Computed values

formula	space group	lab value	theory	volume per atom [Å3/atom]
BaZnSi	#187	BaZnSi (P63/mmc): volume = 26.90 Å³/atom (diffraction)	r²SCAN	27
CuAl2SnSiAs5	#8	-	r²SCAN	23
BPH	#156	-	r²SCAN	11
TlHf2Se4	#63	-	r²SCAN+rVV10	29
bismuth arsenide	#167	-	r²SCAN+rVV10	30
Ag2AlBSe4	I-4	-	r²SCANh	22
tantalum mononitride	#38	TaN (P6/mmm): volume = 11.28 Å³/atom (diffraction)	r²SCAN	11
Mg2ZnBeTe4	#82	-	r²SCAN	29
Cu2ZnSnO4	#13	-	HSE06	13
lutetium(III) telluride	#12	-	r²SCAN+D4	33
NiPd2Au2	I4/mmm	-	r²SCAN+rVV10	15
Cd8Zn23InNTe31	#1	-	HSEsol	29